r²SCAN+rVV10 run on GaTiTaO6 (P42nm) finished: volume = 10.6 Å³/atom
r²SCAN+U run on orthorhombic MoNa₃O₄ (Pmn2₁) (remark: the magnetic order is undecided) finished: net magnetic moment = 0.12 μB/atom
r2SCAN meta-GGA run on triclinic GaMg₈Sb₇F₄₀ (P1), (101) surface plane finished: surface energy = 0.47 J/m2
RPBE run on tetragonal FeAl₃ (iron trialuminide) (P4₂/mnm), (111) surface plane (remark: on (111), next to Al and Fe) finished: barrier to splitting gaseous N2 in RPBE = 0.70 eV, transition-state energy for splitting N2 in RPBE = 0.701 eV
r²SCANh run on monoclinic AuCu₁₅Ba₁₆O₂₄ (Cm) finished: calculated band gap = 3.13 eV
r2SCAN meta-GGA run on orthorhombic IrFe₂ (Cmcm) finished: elongation of the equilibrium shape = 1.03, flatness of the equilibrium shape = 1.08, share of the equilibrium shape on its main form of face = 32 %, mean surface energy of the equilibrium shape = 2.487 J/m², formation energy of a 5 nm particle = 0.098 eV per atom, sphericity of the equilibrium shape = 0.96
r²SCAN+rVV10 run on monoclinic PbSe₃ (P2₁/m) finished: volume = 28.8 Å³/atom
r²SCAN+rVV10 run on SrMg5Si2 (Immm) finished: density = 2.41 g/cm³, energy above competing phases = 38 meV/atom, cohesive energy = 2.81 eV/atom, states at Fermi level = 0.27 per eV per atom
r2SCAN meta-GGA run on tetragonal Ga₂ZnSc (P4/mmm) finished: density = 6.29 g/cm³, energy above competing phases = 0 meV/atom, cohesive energy = 3.30 eV/atom, states at Fermi level = 0.27 per eV per atom
r²SCAN (on a learned potential's structures, which DFT didn't relax again where its forces were small, with any size correction from that potential's own relaxations) run on orthorhombic ScVO₄ (scandium orthovanadate) (Cmcm), ion: Cu, by: interstitial, directions: 1 finished: migration barrier for interstitial Cu along the easiest path = 1.262 eV
r2SCAN meta-GGA run on cubic PtBiS (P2₁3), (201) surface plane finished: surface energy = 0.54 J/m2
r²SCAN+rVV10 run on rhombohedral GaSc₃O₆ (R3̄), face: (1 1 3) finished: surface energy of the lowest termination of (113) = 1.62 J/m², work function of the lowest termination of (113) = 6.54 eV
HSE06 hybrid DFT run on tetragonal ThSiO₄ (thorium(IV) silicate) (I4₁/amd) finished: volume = 13.4 Å³/atom; vs experiment: volume = 13.43 Å³/atom (diffraction)
r²SCAN+U+rVV10 run on triclinic Hf₅Pb₅O₁₄ (P1), (012) surface plane (remark: may be polar) finished: surface energy = 1.12 J/m2
r²SCAN+rVV10 run on orthorhombic CsSb (cesium monoantimonide) (P2₁2₁2₁) finished: net magnetic moment = 0.00 μB/atom
r2SCAN meta-GGA run on hexagonal Pb₄Th₅ (P6₃/mcm) finished: bulk modulus = 76 GPa